Computed values

DFT-HSE06 run on tetragonal SnRa₂O₄ in I4/mmm finished: computed minimum direct energy gap = 4.30 eV, density ρ = 8.70 g/cm^3, formation energy ΔEcp relative to the most competing phases = -39 meV/atom
r2SCAN+rVV10 run on monoclinic manganese(III) oxide (Mn₂O₃) in C2/c finished: largest atom-resolved magnetic moment = 3.27 μ_B, magnetisation μ0M = 0.46 T, energy of the lowest non-ferromagnetic order relative to the ferromagnetic state = -51 meV per magnetic atom; vs experiment: Mn2O3 (Pbca): ordered moment 3.3 μB (for Mn, 2 K, neutron powder diffraction)
DFT-PBE run on Ta2MoCo3 in R-3m finished: density ρ = 12.75 g/cm^3, formation energy ΔEcp relative to the most competing phases = 72 meV/atom, crystal binding energy relative to isolated atoms = 6.42 eV/atom, N(EF) = 1.04 per eV per atom
DFT-r2SCAN run on U4C2N in R-3m finished: formation enthalpy = -0.61 eV/atom
r2SCAN+U run on rhombohedral RuFeRa₂O₆ in R3̄m finished: largest atom-resolved magnetic moment = 3.98 μ_B, magnetisation μ0M = 0.00 T, energy of the lowest non-ferromagnetic order relative to the ferromagnetic state = -107 meV per magnetic atom
a study of an altermagnet's splitting in HSE06 (with r2SCAN's k-mesh correction) run on monoclinic FeO₂H₂F in C2 finished: average altermagnetic splitting ⟨ΔE⟩ from HSE06 = 0.083 eV
DFT-r2SCAN run on orthorhombic RuUSi in Pnma, NSP calculation finished: density ρ = 12.31 g/cm^3, crystal binding energy relative to isolated atoms = 6.04 eV/atom, N(EF) = 1.434 per eV per atom
DFT-HSE06 run on MnS2 in Pnnm finished: HSE06 band gap = 0.97 eV; vs experiment: MnS2 (Pa-3): band gap 2.0 eV (approximate value quoted from Zhou et al.)
rev-vdW-DF2 run on trigonal Ge₄S₃Cl₂ in P3̄m1 finished: density ρ = 3.89 g/cm^3, formation energy ΔEcp relative to the most competing phases = 47 meV/atom
DFT-PBE run on orthorhombic WVZr in Amm2 finished: density ρ = 10.23 g/cm^3, formation energy ΔEcp relative to the most competing phases = 14 meV/atom, crystal binding energy relative to isolated atoms = 6.73 eV/atom, N(EF) = 1.27 per eV per atom
DFT-PBE run on orthorhombic CdCs₂Te₂ in Cmc2₁ finished: computed band gap = 0.79 eV
DFT-r2SCAN run on rhombohedral Co₂Mn₂Ge in R3̄m finished: mean atomic volume = 12.2 Å^3/atom
DFT-HSE06 run on KLaS2 in R-3m finished: computed band gap = 3.51 eV; vs experiment: KLaS2 (R-3m): band gap 3.82 eV (doped, band edge in photoluminescence excitation)
DFT-HSE06 run on O3-ScNaO₂ in R3̄m finished: computed minimum direct energy gap = 6.54 eV
DFT-r2SCAN run on Y3Ru2Si3 in Cmcm finished: mean atomic volume = 19.3 Å^3/atom
DFT-r2SCAN run on tetragonal ZrLaSi in P4/nmm finished: net spin moment = 0.10 μ_B/atom
HSE06 (with PBE's spin-orbit coupling added) run on Lu2AgAuTe4 in P21, gap: HSE06, wavelength: 589, thickness: 500 finished: computed difference between the minimum direct and fundamental band gaps including spin–orbit coupling = 0.00 eV
r2SCAN+U run on V3As4O15 in Cm finished: computed band gap = 1.83 eV
DFT-r2SCAN run on rhombohedral Hf₄UN₅ in R3̄m finished: mean atomic volume = 12.2 Å^3/atom
r2SCAN+rVV10 run on orthorhombic ordered In₀.₅Ga₀.₅Br in Pmma finished: net spin moment = 0.00 μ_B/atom
DFT-r2SCAN run on FeRuO4 in Cmmm finished: largest atom-resolved magnetic moment = 3.63 μ_B, magnetisation μ0M = 0.40 T, spin polarization ratio at the Fermi energy (absolute value) = 5 %, energy of the lowest non-ferromagnetic order relative to the ferromagnetic state = 101 meV per magnetic atom
r2SCAN+rVV10 run on 1T-TiSe2 in P-3m1 finished: net spin moment = 0.00 μ_B/atom
DFT-r2SCAN run on rhombohedral Mg₂Y₄Se₃S₅ in R3m finished: net spin moment = 0.00 μ_B/atom
DFT-r2SCAN run on (NH4)2NaCrF6 in Fm-3m finished: formation enthalpy = -1.68 eV/atom
DFT-PBE run on rock-salt calcium sulfide finished: mean atomic volume = 23.3 Å^3/atom; vs experiment: volume 23.03 Å³/atom (diffraction)
DFT-HSE06 run on tetragonal barium thorate (BaThO₃) in I4/mcm finished: computed minimum direct energy gap = 5.07 eV
DFT-r2SCAN run on hexagonal AlRu₃Ti₃Ge₂ in P6̄2m finished: G = 95 GPa, Young's modulus (Y) = 245 GPa
DFT-PBE run on tetragonal Fe₄HfSi₂ in P4₂/mnm finished: largest atom-resolved magnetic moment = 1.45 μ_B, magnetisation μ0M = 0.00 T, spin polarization ratio at the Fermi energy (absolute value) = 0.0 %, energy of the lowest non-ferromagnetic order relative to the ferromagnetic state = -20 meV per magnetic atom
DFT-r2SCAN run on rhombohedral NiBa₂TeO₆ in R3̄m finished: largest atom-resolved magnetic moment = 1.61 μ_B, magnetisation μ0M = 0.00 T, energy of the lowest non-ferromagnetic order relative to the ferromagnetic state = -22 meV per magnetic atom
r2SCAN+D3 run on monoclinic V₃MgO₆ in P2₁ finished: mean atomic volume = 9.8 Å^3/atom
DFT-HSE06 run on rhombohedral ZnSnB₂O₆ in R3̄ finished: computed minimum direct energy gap = 5.58 eV, density ρ = 5.18 g/cm^3, formation energy ΔEcp relative to the most competing phases = 25 meV/atom
PBEsol+DMFT at 600 K run on tetragonal LiMnO2 in I41/amd finished: proportion of states on the magnetic ions at the poorer edge of the DMFT band gap, defined as 0 if the gap is absent or set by a broad band = 58 %, average long-lived magnetic moment of the Mn atoms from DMFT = 3.9 μ_B